First-principles data

As measured, Ge1 Hf1 Te4 (Cmc21) has a density of 7.35 g/cm³ (orthorhombic, 113 K, X-ray density). According to r2SCAN+rVV10, orthorhombic Ge1 Hf1 Te4 (Cmc2_1, no. 36) has a ρ_calc of 7.11 g/cc, a formation energy ΔEcp relative to the most competing phases of -14 meV atom⁻¹ and an atomization energy per atom of 3.99 eV atom⁻¹.

At the r2SCAN+U+rVV10 level, monoclinic Co1 I6 Nb1 (Pc, no. 7) (remark: the magnetic order is undecided) shows a maximum local moment m_max of 2.53 Bohr magnetons, a magnetization of 0.08 T and an energy advantage of parallel spin alignment over the best alternative arrangement of -33 meV per magnetic atom.

At the r2SCAN meta-GGA level, Ti2MnAl (F-43m) shows an E_f of -0.4 eV atom⁻¹.

At the r2SCAN+rVV10 level, monoclinic Ge1 Pt1 Te1 (P2_1/c, no. 14) shows an E_f of -0.5 eV atom⁻¹.

According to r2SCAN+U, orthorhombic Ge1 Mn1 O3 (Fddd, no. 70) has a net magnetization of 0.0 μB/atom.

According to r2SCAN meta-GGA, hexagonal Be1 Mn1 Y1 (P6_3/mmc, no. 194) has a mean atomic volume of 19 Å^3/atom.

According to r2SCAN meta-GGA, trigonal Ir1 Mn1 O6 Sr1 (P-31c, no. 163) has a ρ_calc of 5.99 g/cc, a formation energy ΔEcp relative to the most competing phases of -20 meV atom⁻¹ and an atomization energy per atom of 5.04 eV atom⁻¹.

According to r2SCANh, Cs2Ag2CrS4 (Ibam) has an energy gap at the r²SCANh level of 1.53 eV and a difference between the direct and fundamental band gaps (r2SCANh) of 0.02 eV.

At the r2SCAN meta-GGA level, orthorhombic Hf1 O4 Pb1 (P2_12_12, no. 18) shows a modulus of rigidity (G) of 56 GPa and an elastic modulus (E) of 148 GPa.

According to HSE06 hybrid DFT, rhombohedral Ca1 K2 Se5 Y2 (R3m, no. 160) has a calculated bandgap energy of 2.0 eV.

According to r2SCAN meta-GGA, rhombohedral ordered Mg0.5Hg0.5O (R-3m, no. 166) has a ρ_calc of 8.00 g/cc, a formation energy ΔEcp relative to the most competing phases of -2 meV atom⁻¹ and an atomization energy per atom of 3.65 eV atom⁻¹.

According to HSE06 hybrid DFT, orthorhombic I3 In1 Sn1 (Cmcm, no. 63) has a calculated bandgap energy of 2.1 eV.

At the HSE06 hybrid DFT level, trigonal Ba1 Ge1 H1 In1 (P3m1, no. 156) shows a mean atomic volume of 24 Å^3/atom.

According to r2SCAN+rVV10, rhombohedral F6 Pd1 Ru1 (R-3, no. 148) has an energy advantage of parallel spin alignment over the best alternative arrangement of -42 meV per magnetic atom.

According to DFT (PBEsol), tetragonal Cu1 Mg1 Se2 Tl1 (I-4m2, no. 119) has a ρ_calc of 6.62 g/cc.

According to DFT (PBE), orthorhombic Si (Ibam, no. 72) has an E_f of 0.2 eV atom⁻¹.

At the r2SCAN meta-GGA level, B2 ScCu (Pm-3m, no. 221) shows an E_f of -0.3 eV atom⁻¹.

At the r2SCAN meta-GGA level, triclinic Cu3 Mn1 O5 (P-1, no. 2) shows a net magnetization of 0.0 μB/atom.

According to r2SCAN meta-GGA, hexagonal Ga1 Mn6 Sn5 Tm1 (P-6m2, no. 187) has a ρ_calc of 7.99 g/cc, a formation energy ΔEcp relative to the most competing phases of 5 meV atom⁻¹ and an electronic density of states at the Fermi level N(EF) of 0.61 per eV per atom.

As measured, Al1 F4 Tl1 (P4/mmm) has a volume of 14.23 Å³/atom (diffraction). According to r2SCAN meta-GGA, orthorhombic Al1 F4 Tl1 (Cmc2_1, no. 36) has a mean atomic volume of 15 Å^3/atom.

At the HSEsol level, orthorhombic Ba3 Cl3 Cs1 Ge1 (Pmmm, no. 47) shows a mean atomic volume of 37 Å^3/atom.

According to r2SCAN meta-GGA, hexagonal Ni2 Y1 (P6/mmm, no. 191) has an E_f of -0.3 eV atom⁻¹.

At the r2SCAN meta-GGA level, rhombohedral Mn2 O7 Re1 (R-3m, no. 166) shows an E_f of -1.9 eV atom⁻¹.

At the r2SCAN meta-GGA level, rhombohedral Cu1 Ge1 Sc1 (R3m, no. 160) (spin polarization neglected) shows an E_f of -0.6 eV atom⁻¹.

According to DFT (PBE), monoclinic Lu3 O6 Pr1 (P2_1/m, no. 11) has an E_f of -3.4 eV atom⁻¹.

According to r2SCAN+U+rVV10 fit to orders, tetragonal Cl5 Mn1 Rb2 (P4/mmm, no. 123) (transition: Néel) has a Curie–Weiss temperature ΘCW from exchange parameters fitted to magnetic orderings of -213 K, a magnon band width W_mag (fit to spin configurations) of 28 meV and a magnon velocity from energy mapping of 21.0 km/s.

According to DD-r2SCANH, CaBeO2 (P3121) has a calculated bandgap energy of 8.5 eV.

In experiments on H1 Li1 O1 (P4/nmm), the density is 1.45 g/cm³ (298 K). According to HSE06 hybrid DFT, orthorhombic H1 Li1 O1 (Ama2, no. 40) has a calculated minimum direct energy gap of 6.56 eV, a ρ_calc of 1.71 g/cc and a formation energy ΔEcp relative to the most competing phases of 11 meV atom⁻¹.

According to DFT (PBE), orthorhombic Os2 Ta1 (Pnma, no. 62) has a calculated bandgap energy of 0.0 eV.

At the PBEsol, quasi-harmonic to first order level, orthorhombic Cs1 Cu1 S1 (Cmcm, no. 63) shows a PBEsol coefficient of linear thermal expansion (CLTE) at 300 K, averaged over the three axes of 28.6 ppm/K, an average Grüneisen parameter at 300 K (PBEsol) of 1.21 and a PBEsol thermal pressure coefficient at 300 K of 1.45 MPa/K.

According to DFT (PBEsol), monoclinic Hf2 N5 Th1 Y1 (Cm, no. 8) has a mean atomic volume of 15 Å^3/atom.

At the r2SCAN meta-GGA level, monoclinic F7 In1 Lu1 Rb1 (Cc, no. 9) shows a mean atomic volume of 15 Å^3/atom.